Formula & Space group & Theory & Heat of formation [eV per atom] & expt. \\
\hline
Cd15AuO8Te8 & P1 & r²SCAN & -0.72 & - \\
triclinic Ba1 O13 Ti6 & P-1 & HSE & -3.22 & - \\
monoclinic Br5 C2 Sc4 & C2/m & r2SCAN+rVV10 & -1.49 & - \\
tetragonal Ag9 Ba1 Mg2 & I4$_{1}$/amd & r²SCAN & -0.13 & - \\
fluorite-type CoSi2 & Fm-3m & GGA-PBEsol & -0.58 & formation enthalpy = -24.6 kcal/mol (298 K) \\
triclinic Au1 In17 Se27 & P1 & r2SCAN+rVV10 & -0.62 & - \\
BaCu6P2 & P4/mmm & r²SCAN & -0.38 & - \\
rhombohedral K2 Pd2 Sb1 & R-3m & r2SCAN+rVV10 & -0.34 & - \\
rhombohedral Sn4 Ti6 Zr1 & R-3m & r2SCAN+rVV10 & -0.48 & - \\
orthorhombic As3 Cs1 Pd5 & Cmcm & r²SCAN & -0.46 & - \\
tetragonal Ca3 O5 Ti1 & I4/mcm & r2SCAN+rVV10 & -3.26 & - \\
tetragonal ordered Zr$_{0.2}$Ti$_{0.8}$C & I4/m & r²SCAN & -0.93 & - \\
trigonal Mg2 O3 V1 & P-3m1 & HSE & -2.70 & - \\
ZrCd & P4/nmm & r²SCAN & -0.14 & - \\
orthorhombic Ga10 Ge2 O19 & Cmc2$_{1}$ & r²SCAN & -1.98 & - \\
monoclinic Al2 O4 Sr1 & C2 & r2SCAN+rVV10 & -3.36 & Al2 O4 Sr1 (P21): formation enthalpy = -2325 kJ/mol (298 K, Barin's thermochemical tables) \\
orthorhombic SrHfO$_{3}$ & Pnma & r²SCAN & -3.68 & formation enthalpy = -426.26 kcal/mol, or -3.6969 eV/atom (298 K) \\
trigonal Si3 Ti4 V1 & P-31m & r²SCAN & -0.80 & - \\
HfTa3N6 & P21/m & r²SCAN & -1.38 & - \\
GaNb4S8 & F-43m & r²SCAN & -1.20 & - \\
hexagonal Hg1 N1 Ti2 & P6$_{3}$/mmc & r²SCAN & -1.15 & - \\
tetragonal Ga1 Mn1 Sn1 & P4/nmm & r²SCAN & -0.08 & - \\
triclinic ordered Sr$_{0.5}$Ca$_{0.5}$AlSiN$_{3}$ & P1 & HSE & -1.35 & - \\
hexagonal Cu4 Ge2 Zr3 & P-62m & r²SCAN & -0.53 & - \\